First-principles data

VMnCo4Ga2 (R-3m) was studied in r²SCAN, where its elastic constant (C11) equals 346 GPa, its elastic constant (C12) equals 125 GPa, its elastic constant (C13) equals 91.2 GPa, its elastic constant (C33) equals 395 GPa, its elastic constant (C44) equals 91.5 GPa and its elastic constant (C14) equals -38.1 GPa. tetragonal RbBr$_2$Cl$_4$ (I-42d, tetragonal) was studied in r²SCAN+rVV10, where its volume equals 30.1 Å³ per atom. orthorhombic erbium osmium boride ErOsB$_2$ (Pnma, orthorhombic) was studied in r²SCAN, where its mean Bader charge (Er) equals 1.61 e, its mean Bader charge (Os) equals -0.55 e and its mean Bader charge (B) equals -0.53 e. Within r²SCAN, orthorhombic radium magnesium fluoride RaMgF$_4$ (Cmc2$_1$, orthorhombic) is found to have a volume of 14.9 Å³ per atom. Within GW (G₀W₀@r²SCAN), monoclinic RhTeCl (C2/m, monoclinic) is found to have a calculated band gap of 1.47 eV. Measurements on it find a band gap of 0.7 eV (295 K, transmission EELS excitation onset). Ca2YPt9 (R-3m) was studied in r²SCAN, where its absorption of a small sphere in water (400 to 700 nm) equals 16 μm²/μm³ and its absorption of a small sphere in water (700 to 1350 nm) equals 4.1 μm²/μm³. C5H5O3N (P-1) was studied in r²SCAN+rVV10, where its volume equals 9.0 Å³ per atom. Experiment gives it a volume of 10.03 Å³/atom (293 K, diffraction). Within r²SCAN, hexagonal lead tantalum selenide PbTaSe$_2$ (P-6m2, hexagonal) is found to have a volume of 24.5 Å³ per atom. When it is measured, the volume is 23.96 Å³/atom (diffraction). Within r²SCAN shifted to the HSE06 gap, orthorhombic lithium ruthenium hydride Li$_2$RuH$_6$ (Immm, orthorhombic) is found to have a refractive index at 589 nm (along a) of 3.08, a refractive index at 589 nm (along b) of 2.32 and a refractive index at 589 nm (along c) of 2.33. orthorhombic Li$_4$IBrCl$_2$ (Pmn2$_1$, orthorhombic) was studied in r²SCAN+rVV10 shifted to the HSE06 gap, where its refractive index at long wavelengths equals 1.69, its electronic permittivity equals 2.86, its refractive index at 589 nm equals 1.72, its birefringence at long wavelengths equals 0.013, its birefringence at 589 nm equals 0.015 and its Abbe number equals 38. Within r²SCAN+rVV10, tetragonal silver indium tin bromide AgInSnBr$_6$ (P4$_2$nm, tetragonal) is found to have an energy above hull of 50 meV/atom, a cohesive energy of 2.79 eV/atom, a density of 4.86 g/cm³ and a formation energy with spin-orbit coupling of -0.765 eV/atom. Within r²SCAN, tetragonal Zr$_4$TaZn$_5$ intermetallic (P4/mmm, tetragonal) is found to have a sizes of spin moments (with spin-orbit coupling, Ta) of 0.16 μB. Within r²SCAN+rVV10, tetragonal CaHBr (calcium hydride bromide) (P4/nmm, tetragonal) is found to have a distance to the next valence band of 0.07 eV. hexagonal Li3Sb (P63/mmc) was studied in r²SCAN shifted to the HSE06 gap, where its calculated onset above band gap equals 1.48 eV, its onset of direct absorption at 10 per μm equals 2.71 eV, its direct absorption at 589 nm equals 0.00 per μm and its efficiency of an ideal solar cell 0.5 μm thick by direct absorption equals 3.9 %. orthorhombic magnesium iridium germanide MgIrGe$_2$ (Cmcm, orthorhombic) was studied in r²SCAN, where its states at the Fermi level equals 0.25 per eV per atom. PbIn2UBr8 (P-1) was studied in r²SCAN+U, where its electron mass (at 10° from b) equals 21 m_e.